PBE predicts that the (010) surface of titanium orthosilicate (TiSiO4) (Cmmm) (6.4 Å film) has a computed lowest direct band-gap energy E_dir of 1.500 eV.
HSE06@PBE gives HfSnO4 (Cmmm) a computed lowest direct band-gap energy E_dir of 4.372 eV.
PBE+D3(BJ) predicts that the zinc-blende gallium phosphide (110) surface (5.8 Å film) has a computed lowest direct band-gap energy E_dir of 0.946 eV. As measured, bulk GaP (zincblende, F-43m) has a smallest direct gap of 2.78 eV (300 K).
HSE06 gives the CuIn2PS2 (100) surface (I-4m2) (4.0 Å film) a computed lowest direct band-gap energy E_dir of 1.889 eV.
HSE06 predicts that the ordered In0.5Al0.5As0.5Sb0.5 (11-20) surface (P3m1) (6.5 Å film) has a computed lowest direct band-gap energy E_dir of 1.629 eV.
SCAN gives 3R-MoSSe a computed lowest direct band-gap energy E_dir of 1.781 eV.
HSE06 predicts that zinc-blende Si0.5Ge0.5 (F-43m) has a computed lowest direct band-gap energy E_dir of 2.274 eV.
PBE0 predicts that FeSi-type ruthenium monosilicide (P213) (remark: doubtful: the step to a band edge, which was taken from another method's bands, may not hold here) has a computed lowest direct band-gap energy E_dir of 1.405 eV. In the lab, RuSi (P213) shows a band gap of 0.31 eV (activated resistivity).
PBE+D3(BJ) predicts that a 2D form of W2MoS6 (Cm) (2 layers) has a computed lowest direct band-gap energy E_dir of 1.620 eV.
LDA gives a 2D form of SnPb3O4 (I4mm) (1 layer) a computed lowest direct band-gap energy E_dir of 2.300 eV.
r2SCAN predicts that the (110) surface of germanium diselenide (GeSe2) (Pa-3) (9.6 Å film) has a computed lowest direct band-gap energy E_dir of 0.866 eV. Experimentally, bulk GeSe2 (P21/c) has a band gap of 2.5 eV (crystalline).
PBEsol predicts that the SnGe2Te3 (010) surface (Cm) (8.5 Å film) has a computed lowest direct band-gap energy E_dir of 0.514 eV.